Calculated properties

Formula  Space group  Theory  Remark  Volume [Å³ per atom]  experimental value
NiO  P42/mmc  r²SCAN  -  9.6  NiO (Fm-3m): volume 9.08 Å³/atom (diffraction)
Au2Ba4CuZn  Cm  HSE06  -  35.5  -
Hf2Se8TaTi  P2/m  HSE06+D3(BJ)  -  21.9  -
Au2GaZr  Fm-3m  PBEsol+SOC  -  17.7  -
Ag2CdSnTe4  Fmm2  r²SCAN  -  33.9  -
Cu3NiO14V4  P1  GGA-PBEsol  doubtful: the cell isn't fully relaxed  13.1  -
GaY3Zn2  C2/m  HSE06  -  23.0  -
Ba4SrPbCa2Se6S2  P1  PET-MAD-S 1.6 (machine-learned potential)  -  31.3  -
ordered Ga0.75Al0.25Sb0.25As0.75  Amm2  MACE-MPA-0 (machine-learned potential)  -  25.1  -
hcp Ti  -  GGA-PBEsol  -  16.6  volume 17.66 Å³/atom (diffraction)
AlAu2  Fm-3m  r²SCAN  -  18.4  -
CaGaPdSr  Amm2  PET-OMat-S (machine-learned potential)  -  28.2  -
S6Sc5  C2/m  r²SCAN  -  19.0  -
1T-Se2Ta  -  r²SCAN+D3(BJ)  -  22.1  Se2Ta (P63/mmc): volume 21.67 Å³/atom (diffraction)
CsRbHCl  R3m  SevenNet-l3i5 (machine-learned potential)  -  36.4  -
InS3Sb  Cm  LDA  -  22.5  -
Co7Ni  Immm  EAM (force field)  -  11.1  -
Ta3Mo4  R-3m  r²SCAN  -  16.5  -
Al2Br6Sn  R3  r²SCAN+D3(BJ)  -  32.9  -
Se3Ta2  P21/m  PET-OMat-S (machine-learned potential)  -  20.5  -
Pt12W  Im-3  EAM (force field)  -  16.2  -
Ag2ZnSnS4  I-42m  HSE06  -  23.2  -
Ag4Al7  C2/m  r²SCAN  -  16.3  -
InNbRh2V  I4mm  HSE06  -  15.7  -